Calculated properties

Formula & Symmetry & Method & Lanthanide valence in the Hubbard-I approximation & Valence-band-to-4f charge-transfer energy [eV] \\
\hline
Eu(OH)₂Cl & P2₁/m & the Hubbard-I limit (on PBEsol, with multiplets scaled to measurement) & 3 & 3.2 \\